Computed values

## NaSbSeS [P2/m]
LAK results
remark: doubtful: it includes the strain energy of another functional's geometry
mixing enthalpy with respect to R-3m NaSbSe2 and R-3m NaSbS2: 12.88 meV atom⁻¹

## magnesium oxide [P6_3mc]
DFT-HSE06 results
formation energy per atom: -2.68 eV/atom
measured: MgO (Fm-3m): formation enthalpy -601.7 kJ/mol (298 K, Kubaschewski thermochemical tables)

## Hf2TiCrN4 [I-4m2], neutral V_{Cr} defect, 32-atom cell, μi = μi(pure element)
DFT-HSE06 results
remark: doubtful: it includes the strain energy of another functional's geometry
energy of formation: -0.45 eV

## Ag2CuTiS4 [I-42m], Sc substituting for Ti, 1 in 4
DFT-r2SCAN results
DOS within ~0.4 eV of EF: 0.622 states/eV per atom

## Hf5Mn4Fe(110) [P4/mmm], d_slab = 8.8 Å
DFT-PBEsol results
DOS within ~0.2 eV of EF: 1.139 states/eV per atom
spin polarization near EF: -56.09 %
largest local magnetic moment (spin contribution): 2.437 μ_B

## scandium bromide, Te_{Br} defect in a sheet, sublattice concentration 1/24
DFT-PBEsol results
substitution energy E_sub: 2.80 eV

## PdSnSe4 [C2/m]
HSE06+D3 results
volume: 23.1 Å3/atom

## Ti3Pd2Al2 [R-3m], neutral V_{Al} defect, 28 atoms per supercell
DFT-PBEsol results
DOS within ~0.4 eV of EF: 0.898 states/eV per atom
spin polarization near EF: 0.70 %
total spin moment ms of the cell: 0.522 μ_B
largest local magnetic moment (spin contribution): 0.339 μ_B

## InAl3P4 [P-4m2], Ga substituting for Al (site 1 of 2), 1 in 12
DFT-r2SCAN results
unit cell dimension a: 3.944 angstrom
lattice constant c: 11.18 angstrom
average distance from the dopant site to its 4 nearest neighbors: 2.381 angstrom
change in cell volume per atom: -0.058 %

## SnHgS2(11-20) [P-3m1], d_slab = 5.4 Å
rev-vdW-DF2 results
E_vac − E_CBM: 4.79 eV

## CrPt4Ni3 [C2/m]
DFT-r2SCAN results
DOS within ~0.4 eV of EF: 0.966 states/eV per atom
spin polarization near EF: -27.76 %
largest local magnetic moment (spin contribution): 2.875 μ_B

## β-yttrium disilicate [C2/m], Ba_{Y} defect, sublattice concentration 1/6
r2SCAN+D3(BJ)-ATM results
total spin moment ms of the cell: 1 μ_B
largest local magnetic moment (spin contribution): 0.209 μ_B

## FePtNi2(100) [I-4m2], d_slab = 7.3 Å
DFT-HSE06 results
calculated energy gap: 0.00 eV

## Sc3NiZn2 [C2/m]
MS1 results
DOS within ~0.4 eV of EF: 0.660 states/eV per atom

## double perovskite lanthanum zinc titanate
r2SCAN+rVV10 results
calculated min. direct gap: 3.385 eV
measured: band gap 3.9 eV (powder, diffuse reflectance)

## delta-platinum dibismuthide(100), d_slab = 11.2 Å
r2SCAN+SOC results
remark: doubtful: it includes the strain energy of another functional's geometry
γ_surf: 0.97 J m-2

## δ′-SrSiO3 [P21/c], Se substituting for O (site 3 of 6), 1 in 24
DFT-HSE06 results
substitution energy E_sub: 4.96 eV

## rubidium calcium chloride(101) [P4/mbm], d_slab = 8.7 Å
PET-OMat-S (machine-learned potential) results
γ_surf: 0.26 J m-2

## BaSr3Sb2O(100) [I4mm], d_slab = 9.9 Å
HISS results
ionization energy: 2.76 eV

## rutile (titanium dioxide), Sr_{Ti} defect, sublattice concentration 1/16
DFT-HSE06 results
remark: doubtful
calculated widest band gap in the vicinity of the Fermi level: 1.603 eV
total spin moment ms of the cell: 2 μ_B
measured: undoped TiO2 (rutile, P42/mnm): band gap 3.0 eV (direct)

## MgBeHg8S4Se6 [C2]
SevenNet-0 (machine-learned potential) results
volume: 27.4 Å3/atom

## YCo2Si2(100) [I4/mmm], d_slab = 11.5 Å
HISS results
DOS within ~0.2 eV of EF: 0.335 states/eV per atom

## SrVO3(010) [P2_1/m], d_slab = 5.9 Å
HSEsol results
ionization energy: 4.65 eV

## MgZrPtPd [F-43m], In_{Mg} defect, sublattice concentration 1/8
DFT-r2SCAN results
DOS within ~0.4 eV of EF: 0.561 states/eV per atom

## SrMgAg5, (100) slab, thickness of about 7 Å, with substitution of the outermost Ag by Au
DFT-HSE06 results
calculated energy gap: 0.00 eV

## CaSnSe2 [P4/mmm]
DFT-PBEsol results
Hill-averaged shear modulus GH: 29.31 GPa
Hill Young's modulus EH: 74.56 GPa
Hill-averaged Poisson ratio: 0.272
vL (polycrystal): 4.298 km/s
isotropic aggregate VS: 2.406 km/s
Debye temperature from elastic constants: 269.2 K

## SrRh6SiAs3 [P-6m2], neutral Rh_{i} defect, 33 atoms per supercell
DFT-r2SCAN results
maximum host-atom displacement: 0.495 angstrom

## BaCaCu2Si2 [P-3m1], (11-20) surface, 8.2 Å film
DFT-r2SCAN results
nearest-neighbor distance averaged over all atoms: 2.582 angstrom
vertical distance between the film's topmost and bottommost nuclei: 6.699 angstrom
minimum interatomic distance: 2.278 angstrom

## K2TlPO4(100) [Imm2], d_slab = 5.7 Å
DFT-PBEsol results
ionization energy: 3.23 eV

## LaCoIrGe2 [I-4m2], (100) surface, 4.1 Å film
DFT-HSE06 results
remark: doubtful: it includes the strain energy of another functional's geometry
γ_surf: 1.52 J m-2

## Ir2PtCuAl8 [P422], neutral V_{Ir} defect (next to 8 Al and 2 Cu), 24-atom cell, μi = μi(pure element)
PET-MAD-S 1.6 (machine-learned potential) results
energy of formation: 3.13 eV

## rocksalt tin selenide, Nb_{Sn} defect, sublattice concentration 1/16
r2SCAN+rVV10 results
total spin moment ms of the cell: 3 μ_B
largest local magnetic moment (spin contribution): 2.095 μ_B